Calculated properties

Compound; Symmetry; Case; Functional; Remark; E_f [eV atom⁻¹]; experiment
Ba2TiSnO6; P4/mmm; -; r2SCAN; -; -2.97; -
CaHfH6; R-3m; -; PBE; -; -0.29; -
CoPd3Cu2Sn6; P-3m1; -; LDA; -; -0.34; -
Sc3AlN4; C2/m; -; PBEsol; -; -1.84; -
SrCaPt3O8; R3m; -; revPBE; doubtful: it includes the strain energy of another functional's geometry; -1.36; -
Y4As2S3; P-6m2; -; PBEsol; -; -1.67; -
Cu3Mn4BiO12; Im-3; -; PBE+U; -; -1.54; -
SrFe2F7; C2; -; PBE+U; -; -3.09; -
InAuS3; C2/c; -; PBE; -; -0.22; -
SnCSi2Te8; P3m1; -; PET-OMAD-S (machine-learned potential); doubtful: it includes the strain energy of another functional's geometry; 0.63; -
Co3InO6; R3; -; PBEsol; -; -1.20; -
W2Mo2Se7Te; P3m1; -; PBE+D3(BJ); -; -0.55; -
TiSi2-type titanium digermanide; -; -; optB88-vdW; -; -0.35; -
Sn2Sb2Te5; P-1; ordering with P-1 symmetry, 50% of pairs unlike; PET-MAD-S 1.6 (machine-learned potential); -; -0.18; -
MgBeS4; P21/c; -; r2SCAN; doubtful: it includes the strain energy of another functional's geometry; -0.79; -
SnSiC2; P-3m1; -; r2SCAN; doubtful: it includes the strain energy of another functional's geometry; 0.81; -
MnSeTe; P21/c; -; PBEsol; -; -0.21; -
Mg2CuZnO4; R3m; -; PBE; -; -1.71; -
InAl3B2N6; P3m1; -; PBEsol; doubtful: it includes the strain energy of another functional's geometry; -0.80; -
Co4NiSn10; I4/mmm; -; r2SCAN; doubtful: it includes the strain energy of another functional's geometry; -0.02; -
Ni3Cu3InSn; Pmm2; -; PET-OMat-S (machine-learned potential); -; 0.26; -
Zn5Sb; R32; -; PET-OMat-S (machine-learned potential); -; 0.09; -
β-titanous chloride; -; -; PBE; doubtful: it includes the strain energy of another functional's geometry; -1.65; TiCl3 (R-3): formation enthalpy = -721.3 kJ/mol (powder, 298.15 K, solution calorimetry combined with heat of formation of TiCl4(liq))
Pt2Ru2GeSi3; Pm; -; PBEsol; -; -0.65; -
W2MoO9; P4/mmm; -; PBE; -; -2.05; -
SiZrO4; Cmmm; -; SevenNet-l3i5 (machine-learned potential); -; -2.78; SiZrO4 (phase not stated): formation enthalpy = -2034.7 kJ/mol, or -3.5147 eV/atom (298 K)
WMoTe4; -; sheet; PBEsol; -; -0.16; -
InBPAs; Pmm2; -; PBE+D3(BJ); doubtful: it includes the strain energy of another functional's geometry; 0.15; -
SrSnTi2O6; P4/mmm; -; vdW-DF-C09; -; -3.08; -
Ga2AlAs2Sb; P3m1; -; PBEsol; -; -0.25; -
Hf5C2N3; I4/mmm; -; PBEsol; -; -1.63; -
YbSiCO; P3m1; -; PBEsol; -; -0.25; -